First-principles data

Within PBE+D3, zinc-blende MgTe is found to have an electron effective mass of 0.17 m0. Be₃CdS₂Te₂ (space group #160) was studied in PBE, where its volume equals 21 Å³/atom. Within r2SCAN, niobium on the titanium site in 1T-TiSe₂ (biaxial ε∥ = -3.6% on (0001), doping level 1/9) is found to have a D(E) averaged from about 0.4 eV below to about 0.4 eV above EF of 0.327 states/eV per atom. Within PBE, open-framework Si (Si24) (space group Cmcm) is found to have an a of 3.853 Å, a unit-cell parameter b of 10.75 Å, a cell length c of 12.75 Å, a volumetric mass density of 2.120 g/cm^3, a mean NN distance of 2.353 Å and a minimum interatomic distance excluding H atoms of 2.348 Å. In the lab, it shows a = 3.818, b = 10.692, c = 12.637 Å (powder X-ray diffraction, on the paper's own axes) and a density of 2.163 g/cm³ (Si24). Within HSE06, a sheet of GeSb2Te4 (space group R3m) (1 layer) is found to have a calculated E_gap of 0.6 eV. Within LDA, a free-standing 2D crystal of HfZrSe₂Te₂ (space group #8) (2 monolayers) is found to have a calculated E_gap of 0.0 eV. Arsenic on the sulfur site in a sheet of GaSBr (with 12.5% arsenic) was studied in HSE06, where its calculated maximum gap around the Fermi energy equals 1.058 eV and its calculated highest occupied to lowest unoccupied eigenvalue gap equals 0.000 eV. Within HSE06, bismuth on the lead site in a sheet of PbI₂ (on 1 of 12 sublattice sites) is found to have an ionization potential (IP) of 4.1 eV.